DFT results

PbCuFeS3 in Cc | r²SCAN | magnetic moment: 0.0 μB/atom
K2Cu2ThS4 in C2/m | r²SCAN | magnetic moment: 0.0 μB/atom
KOH·2H2O in Imma | r2SCAN+rVV10 | average volume per atom: 9 Å^3/atom
(11-20)-oriented ScMgIn surface in P3m1 | r²SCAN | work function: 3.9 eV
La2CI2 in R-3m | rev-vdW-DF2 | formation energy: -0.9 eV/atom
ZnBe2O3 in Cmc2_1 | r2SCANh | average volume per atom: 8 Å^3/atom
CuAu-ordered CuInS2 in P-4m2 | GGA-PBE | ρ: 4.61 g/cm³ | formation energy ΔE_cp relative to the most competing phases: -71 meV per atom | cohesive energy of the solid: 3.48 eV/atom | N(E_F): 0.005 per eV per atom; vs experimental value: CuInS2 (chalcopyrite, I-42d): density = 4.74 g/cm³ (298 K)
K2Ba4S5 in P-3m1 | HSE | calculated minimum direct band gap: 3.53 eV
Li2MgCdP2 in P-4m2 | r²SCAN | ρ: 3.21 g/cm³ | formation energy ΔE_cp relative to the most competing phases: -41 meV per atom | cohesive energy of the solid: 2.85 eV/atom
C3H3O2Br in Cmc2_1 | r2SCAN+D4 | formation energy: -0.4 eV/atom
Cs2Ag2TiTe4 in C222 | GGA-PBE | magnetic moment: 0.0 μB/atom
Cs2SnI2Br4 in Imm2 | HSE | calculated minimum direct band gap: 1.37 eV; vs experimental value: Cs2SnI2Br4 (alloy, Fm-3m): band gap = 1.63 eV (film, from diffuse reflectance spectra)
Ba4Ac2GeTe5 in P-3m1 | HSE06 with spin-orbit coupling | HSE06 band-gap energy (SOC included): 0.57 eV | HSE06 spin splitting at the valence band maximum: 0.000 meV | HSE06 valence-band-edge Rashba constant: 0.00 eV Å | CB-edge spin splitting Δ_c from HSE06: 0.000 meV | Rashba parameter at the conduction band minimum (HSE06): 0.00 eV Å | valley splitting energy at the top of the valence band with the HSE06 hybrid functional: 0.000 meV
CoBeB in Cmcm | r²SCAN | formation energy: -0.2 eV/atom
K2MoCl4 in P4/mmm | r2SCAN+rVV10 | average volume per atom: 28 Å^3/atom
TlSbO2 in C2/c | HSE | calculated minimum direct band gap: 2.83 eV